Crystal & Symmetry & System & Theory & Remark & ΔEf [eV per atom] & observed \\
\hline
monoclinic Al2Ga2As3Sb & Pm, #6 & - & DFT-PBEsol & - & -0.3 & - \\
tetragonal Ga4InAs5 & I-4, #82 & - & PET-OMat-S+D3(BJ) (machine-learned potential) & - & -0.3 & - \\
trigonal Mg2Co & P-3m1, #164 & - & DFT-PBE & - & 0.2 & - \\
monoclinic ReNbS2Te2 & Pm, #6 & - & r2SCAN+rVV10 & doubtful: it includes the strain energy of another functional's geometry & -0.5 & - \\
hexagonal platinum silicide & P6_3/mmc, #194 & - & SCAN & doubtful: it includes the strain energy of another functional's geometry & -0.7 & PtSi (Pnma): formation enthalpy -120 kJ/mol (298.15 K) \\
hexagonal VNbTiN3 & P-6m2, #187 & P-6m2 order with 0% unlike pairs & DFT-PBE & - & -1.2 & - \\
VGa2 & P6222 & - & WC & doubtful: it includes the strain energy of another functional's geometry & 0.0 & - \\
trigonal In2AgAu6Pd & P3m1, #156 & - & DFT-r2SCAN & doubtful: it includes the strain energy of another functional's geometry & -0.1 & - \\
tetragonal Au4SbAs & P4mm, #99 & - & DFT-PBE & - & 0.1 & - \\
trigonal NiPt2Co & P3m1, #156 & - & DFT-PBEsol & - & 0.0 & - \\
SrLaCoO4 & Cmcm & - & PW91 & doubtful & -2.6 & - \\
Ca2TiVO6 & P4/mmm & - & DFT-r2SCAN & doubtful: it includes the strain energy of another functional's geometry & -3.2 & - \\
trigonal HgPbS2 & P3m1, #156 & - & rVV10 & - & -0.3 & - \\
hexagonal Sn2CoFe & P6/mmm, #191 & - & r2SCAN+rVV10 & doubtful: it includes the strain energy of another functional's geometry & 0.0 & - \\
Bi2O3 & Fd-3m & - & DFT (LDA) & doubtful: it includes the strain energy of another functional's geometry & -1.4 & Bi2O3 (P21/c): formation enthalpy -573.9 kJ/mol \\
Pb2SnS4 & Ama2 & - & DFT-PBE & - & -0.4 & - \\
rhombohedral LiGeSi & R3m, #160 & - & TPSS & doubtful: it includes the strain energy of another functional's geometry & -0.1 & - \\
cubic InAuRb2Br6 & Fm-3m, #225 & - & PET-OMat-S (machine-learned potential) & - & -1.2 & - \\
rhombohedral Al2B3P5 & R3m, #160 & - & DFT-PBEsol & - & -0.2 & - \\
HfWN & P31m & - & DFT-r2SCAN & - & -0.9 & - \\
trigonal Mo2Nb2CP3 & P3m1, #156 & - & SCAN & doubtful: it includes the strain energy of another functional's geometry & -0.6 & - \\
Bi2TiAlO6 & P4/mmm & - & LAK & doubtful: it includes the strain energy of another functional's geometry & -2.2 & - \\
cubic ZrMg4N4 & P-43m, #215 & - & PET-MAD-S 1.6 (machine-learned potential) & - & -0.9 & - \\
C15 ScAl2 & Fd-3m & - & DFT-PBEsol & - & -0.5 & formation enthalpy -141.6 kJ/mol, or -0.4892 eV/atom (reaction calorimetry) \\
trigonal Ga2B2N3P & P3m1, #156 & - & PET-MAD-S 1.6 (machine-learned potential) & doubtful: it includes the strain energy of another functional's geometry & -0.1 & - \\
monoclinic Mg2N2O7 & C2/m, #12 & - & MACE-MPA-0+D3(BJ) (machine-learned potential) & - & -1.1 & - \\
hexagonal Pd4GeV & P-6m2, #187 & - & DFT-PBEsol & - & -0.3 & - \\
hexagonal silicon carbide & P-6m2, #187 & - & SevenNet-0 (machine-learned potential) & - & 0.9 & SiC (phase not stated): formation enthalpy -65.3 kJ/mol (298 K, marked uncertain) \\
zinc chloride & - & 2D slab & DFT-PBEsol & - & -1.2 & - \\
trigonal NbTiHfN3 & P3m1, #156 & - & DFT-PBE & doubtful: it includes the strain energy of another functional's geometry & -1.7 & - \\
tetragonal SrLi4Te2Br2 & P4/mmm, #123 & - & SevenNet-0+D3(BJ) (machine-learned potential) & - & -1.4 & - \\
rhombohedral Al2Ga3PAs4 & R3m, #160 & - & TPSS & doubtful: it includes the strain energy of another functional's geometry & -0.4 & - \\